Calculated properties

a NiCoIrSi6(100) slab (Imm2, #44) (5.7 Å thick) was studied in PBE (remark: doubtful: it includes the strain energy of another functional's geometry), where its surface energy per unit area equals 1.55 J m-2.
Within MACE-MPA-0 (machine-learned potential), a P-for-Se substitution (P_Se) (site 2 of 2) in HfSSe (R3m, #160) (1 of 8 replaced) is found to have a substitution energy of 1.86 eV.
Within PBEsol, a neutral vacancy on the Ge sublattice (V_Ge) (next to 2 Ge and 2 Si) in Si3Ge2Sn (Imm2, #44) (30-atom host supercell, chemical potentials taken from the elemental phases) is found to have a formation enthalpy of 1.25 eV.
L12 PdFe3 (Pm-3m, #221) was studied in PBEsol, where its net spin moment equals 2.13 μ_B/atom.
A neutral vacancy on the Ag sublattice (V_Ag) in In2AgNa3 (Fd-3m, #227) (supercell of 24 atoms) was studied in LAK (remark: doubtful: the average over energy may be far from the value at the Fermi level itself, and can even change the other way), where its N(E) within ~0.4 eV of EF equals 0.326 states/eV per atom.
Within r2SCAN, NbTa2Ti3C6 (P2/m, #10) is found to have an E_form of -0.94 eV atom⁻¹.
Within PBE, ordered Mg0.5Zn0.5O (R3m, #160) is found to have an E_form of -2.04 eV atom⁻¹.
L10 NiCu (P4/mmm) was studied in PBEsol, where its lattice parameter a equals 2.470 Å, its unit-cell parameter c equals 3.557 Å, its density equals 9.354 g/cm³, its average nearest-neighbor distance equals 2.470 Å and its shortest interatomic distance equals 2.470 Å.
VNb2CN2 (I4/mmm, #139) was studied in PET-OMat-S (machine-learned potential), where its single-crystal elastic constant C44 equals 89.52 GPa, its ν (Hill average) equals 0.287, its longitudinal sound speed in the polycrystalline material equals 7.778 km s⁻¹, its isotropic aggregate VS equals 4.251 km s⁻¹ and its elastic Debye temperature θD equals 641.5 K.
ordered Sn0.5Si0.5O2 (Pmn21, #31) was studied in PBEsol, where its density equals 5.859 g/cm³, its average nearest-neighbor distance equals 1.861 Å, its lattice parameter a equals 2.963 Å, its b equals 9.105 Å, its unit-cell parameter c equals 4.429 Å and its mean Sn–neighbor distance (6 nearest neighbors) equals 2.036 Å.
In experiments on SnAuSc (F-43m), the volume is 22.04 Å³/atom (diffraction). half-Heusler SnAuSc was studied in r2SCAN, where its average volume per atom equals 22.5 Å³ per atom.
a BaSi(100) slab (Cmcm, #63) (12.3 Å thick) was studied in PBEsol, where its work function equals 2.98 eV.
Within r2SCAN+D3(BJ)-ATM, a sheet of Sn2S3Se (Cm) (3 layers) (remark: doubtful) is found to have an ionization potential of 6.32 eV.
In the lab, undoped InYO3 (P63cm) shows a band gap of 3.8 eV (powder, diffuse reflectance edge). Within TPSS, a neutral vacancy on the Y sublattice (V_Y) in InYO3 (R32, #155) (supercell of 30 atoms) is found to have a calculated largest gap near EF of 2.040 eV and a calculated energy of the lowest unoccupied state relative to the highest occupied state of 0.000 eV.
Within PBEsol, a neutral Al-on-As antisite (Al_As) (site 5 of 5) in AlIn5PAs5 (P1, #1) (24-atom host supercell, chemical potentials taken from the elemental phases) (remark: doubtful) is found to have a formation enthalpy of 2.07 eV.
The (11-20) surface of MgZn3S2Se2 (P3m1) (10.0 Å film) was studied in PBE0@PBE, where its calculated band gap equals 3.88 eV.
Cs2HI (P4/mbm, #127) was studied in PET-MAD-S 1.6+D3(BJ) (machine-learned potential), where its average volume per atom equals 41.5 Å³ per atom.
PtSn2S2Se4 (Cm, #8) was studied in PBE+D3(BJ), where its calculated direct band gap equals 0.901 eV.
Within PBE0, a Sc2CSe(11-20) slab (R3m, #160) (5.7 Å thick) is found to have an EA of 2.22 eV.
A Zn-for-Mg substitution (Zn_Mg) in MgF2 (Imma, #74) (1 of 8 replaced) was studied in PBE, where its lattice parameter a equals 3.920 Å, its b equals 6.413 Å, its unit-cell parameter c equals 8.979 Å, its avg. dopant–NN distance (5 neighbors) equals 2.009 Å and its lattice volume change on a per-atom basis equals 0.985 %.
Within PBEsol, CsKSe (F-43m) is found to have a calculated direct band gap of 2.333 eV.
Within LDA, a two-dimensional crystal of HfO2 is found to have an EA of 3.46 eV.
Within PW91, a S-for-P substitution (S_P) in WP (P-6m2, #187) (25% S-doped) is found to have a N(E) within ~0.4 eV of EF of 0.392 states/eV per atom.
Within PBE+D3(BJ), Bi2SbAsSe3Te3 (Pm, #6) is found to have a mean Sb–neighbor distance (6 nearest neighbors) of 2.978 Å and a mean As–neighbor distance (6 nearest neighbors) of 2.883 Å.
NbHfCN (P4/mmm, #123) was studied in PBE, where its N(E) within ~0.4 eV of EF equals 0.345 states/eV per atom.
WGeSi (Cmcm, #63) was studied in LDA (remark: doubtful: it includes the strain energy of another functional's geometry), where its E_form equals -0.20 eV atom⁻¹.
A B-for-Si substitution (B_Si) (site 2 of 3) in ordered Ge0.7Si0.3 (Cm, #8) (1 of 9 replaced) was studied in PBE, where its substitution energy equals 0.93 eV.
A neutral vacancy on the Al sublattice (V_Al) (site 4 of 8) in Al8MoTi3 (Imm2, #44) (supercell of 24 atoms) was studied in LDA, where its N(E) within ~0.4 eV of EF equals 0.589 states/eV per atom.
a TaSiC2(11-20) slab (P63mc, #186) (8.0 Å thick) was studied in PBEsol, where its N(E) within ~0.2 eV of EF equals 0.324 states/eV per atom.
TaTiC2 (P2/m, #10) was studied in r2SCAN, where its N(E) within ~0.4 eV of EF equals 0.272 states/eV per atom.
A N-for-C substitution (N_C) (next to 6 Ta) in ordered Ta0.8Nb0.2C (I4/mmm, #139) (20% N-doped) was studied in LDA, where its N(E) within ~0.4 eV of EF equals 0.346 states/eV per atom.
As measured, In (I4/mmm) has a mean surface energy of 0.674 J/m² (high temperature, near melting point). an In(10-10) slab (P63/mmc, #194) (8.6 Å thick) was studied in PET-OMat-S (machine-learned potential), where its surface energy per unit area equals 0.24 J m-2.